With GW (G₀W₀@PBE), we obtain for AlGa2P3 in P3m1, #156 (+2.4% uniaxial strain along [1-100]) a computed bandgap of 1.98 eV. Calculations on VHfS4 in P-6m2, #187 (+0.8% biaxial strain in the (0001) plane) with PBE+D3(BJ) yield a computed bandgap of 0.00 eV. With HSE, we obtain for a 2D slab of H2FeO2 (+0.5% biaxial strain in its plane) a computed bandgap of 1.48 eV. Calculations on TiSi5N8 in F-43m, #216 with rSCAN yield a computed bandgap of 3.63 eV. Calculations on GaIn3P4 in P-43m, #215 (-2% biaxial strain in the (001) plane) with GLLB-SC yield a computed bandgap of 1.75 eV. As measured, In0.75Ga0.25P (P63mc) has a band gap of 1.6 eV (nanostructure, 10 K, photoluminescence assigned to band-to-band emission). With HSE06@PBE, we obtain for NbTaNa2O6 in R-3, #148 a computed bandgap of 4.12 eV. Calculations on GeSi2O6 in C222, #21 (-1.6% biaxial strain in the (001) plane) with GGA-PBE yield a computed bandgap of 4.70 eV. Calculations on Zn2MgSSe2 in P-3m1, #164 with r²SCAN yield a computed bandgap of 0.45 eV. Calculations on zinc-blende copper(I) chloride in F-43m, #216 with HSE06+D3(BJ) yield a computed bandgap of 2.34 eV. In the lab, it shows a band gap of 3.4 eV. Calculations on silver tantalate in R-3c, #167 (+4.5% uniaxial strain along [1-100]) with HSE06@PBE yield a computed bandgap of 3.68 eV. With LDA, we obtain for CdIn2SiO6 in P4/mmm a computed bandgap of 0.00 eV. Calculations on AlGaIn2O6 in P-6m2, #187 (at 3 GPa) with GGA-PBE yield a computed bandgap of 1.73 eV. With PBE+D3(BJ), we obtain for CrO3 in Ama2 (+3% uniaxial strain along [100]) a computed bandgap of 1.96 eV. Experiment gives unstrained CrO3 (Ama2) an optical gap of 2.0 eV (crystalline). With GLLB-SC, we obtain for B1 calcium sulfide a computed bandgap of 4.72 eV. Measurements on it find a band gap of 4.4 eV (indirect). Calculations on Mn2SrAs2 in P-3m1, #164 (spins alternating (11-20) planes) with HSE03 yield a computed bandgap of 0.81 eV. Calculations on AlGa3Sb4 in P-43m (+2.4% uniaxial strain along [111], other dimensions held) with GGA-PBEsol yield a computed bandgap of 0.00 eV. Calculations on Si2SnGe in P31m, #157 (-2% biaxial strain in the (0001) plane) with GGA-PBEsol (remark: doubtful: the gap is so narrow that the bands may be crossed or inverted) yield a computed bandgap of 0.04 eV. Calculations on ScInN2 in P3m1, #156 (+1% biaxial strain in the (0001) plane) with GGA-PBEsol yield a computed bandgap of 1.36 eV. Calculations on TiSnS4 in P-3m1 (-1.2% biaxial strain in the (0001) plane) with LDA (remark: doubtful: the gap is so narrow that the bands may be crossed or inverted) yield a computed bandgap of 0.12 eV. Calculations on MgAs2O6 in P42/mnm, #136 with HSEsol yield a computed bandgap of 2.39 eV. With PBEsol+D3(BJ), we obtain for CaMg2Cl6 in C2/m, #12 a computed bandgap of 4.96 eV. With PBE0@PBE, we obtain for Ga3AlAs4 in Pm, #6 a computed bandgap of 2.16 eV. Measurements on Ga0.75Al0.25As (alloy, F-43m) find a band gap of 1.81 eV (film, 300 K, direct, reflectivity). Calculations on CdZnSeS in Pmm2 (-1% biaxial strain in the (001) plane) with r²SCAN yield a computed bandgap of 1.45 eV. When Cd0.5Zn0.5S0.5Se0.5 (wurtzite, P63mc) is measured, the band gap is 2.45 eV (film, 300 K, optical transmission). Calculations on Ti2AuYO6 in Pmn21, #31 with rSCAN yield a computed bandgap of 1.55 eV.